First-principles data

At the LDA level, As2CoAlO6 in Pmm2 shows a magnetic moment of 0.40 μB/atom.

At the GGA-PBEsol level, FeCo3S8 in R-3, rhombohedral shows a magnetic moment of 0.22 μB/atom.

At the r²SCAN level, MnFe2PdNi8 in Pmmm shows a magnetic moment of 1.30 μB/atom.

At the LDA (VWN) level, FeCo2MnNi4 in P-4m2, tetragonal shows a magnetic moment of 1.27 μB/atom.

According to GGA-PBEsol, MnRu3Pt2Pd2 in Pmmm, orthorhombic (remark: not the ground state) has a magnetic moment of 0.15 μB/atom.

According to rSCAN, KNaVF6 in F-43m (+1% biaxial strain in the (001) plane) has a magnetic moment of 0.11 μB/atom.

At the GGA-PBEsol level, DyFeCo4 in P-6m2, hexagonal shows a magnetic moment of 2.12 μB/atom.

According to RPBE, CdMnTe2 in Cm, monoclinic (+0.75% shear strain between [100] and [010]) has a magnetic moment of 0.00 μB/atom.

At the GGA-PBE level, γ′-Fe2Ni2N (+1.2% biaxial strain in the (001) plane) shows a magnetic moment of 1.27 μB/atom.

According to r²SCAN, Ba2RuNbO6 in P4/mmm, tetragonal has a magnetic moment of 0.12 μB/atom.

At the GGA-PBE level, L10 NiFe shows a magnetic moment of 1.63 μB/atom. In experiments on NiFe (alloy, Fm-3m), the saturation moment per atom is 1.64 μB (magnetic induction).

According to LDA (VWN), CuRuCoNi in F-43m has a magnetic moment of 0.74 μB/atom.

At the GGA-PBEsol level, Cr3MnSe4 in P2/m, monoclinic (+1.2% uniaxial strain along [100]) shows a magnetic moment of 0.09 μB/atom.

According to PW91, PdFe in Pm-3m, cubic (remark: not the ground state) has a magnetic moment of 1.66 μB/atom. Measurements on Fe0.5Pd0.5 (alloy, Fm-3m) find a saturation moment per atom of 1.586 μB.

According to GGA-PBE, Heusler FeCo2Ge in Fm-3m, cubic has a magnetic moment of 1.40 μB/atom. Experimentally, it has a saturation moment per atom of 1.498 μB (polycrystal, saturation magnetization).

At the GGA-PBE level, SnMoO4 in Cmmm (+1.5% biaxial strain in the (001) plane) shows a magnetic moment of 0.32 μB/atom.

At the rSCAN level, Li2NbOsO6 in R-3, rhombohedral shows a magnetic moment of 0.30 μB/atom.

According to GGA-PBE, Fe3CoMnNi in P4mm, tetragonal (remark: doubtful) has a magnetic moment of 1.07 μB/atom.

At the PBEsol+U level, TiVO4 in I-4m2, tetragonal (started as I-4m2) shows a magnetic moment of 0.17 μB/atom.

At the GGA-PBE level, CdNi3O4 in Pm-3m, cubic (+0.5% uniaxial strain along [111]) (remark: doubtful) shows a magnetic moment of 0.74 μB/atom.

According to GGA-PBEsol, Fe2OS in P3m1 (remark: not the ground state; doubtful) has a magnetic moment of 0.24 μB/atom.

At the PBE+U level, CdCr2As2O10 in Fddd shows a magnetic moment of 0.27 μB/atom.

At the GGA-PBEsol level, awaruite (Ni3Fe) (+1% biaxial strain in the (001) plane) shows a magnetic moment of 1.17 μB/atom. When unstrained Ni3Fe (Cu3Au type, Pm-3m) is measured, the saturation moment per atom is 1.2 μB (0 K, ordered state).

At the r2SCAN+rVV10 level, ordered CoW0.5Mo0.5O4 in P2, monoclinic shows a magnetic moment of 0.50 μB/atom.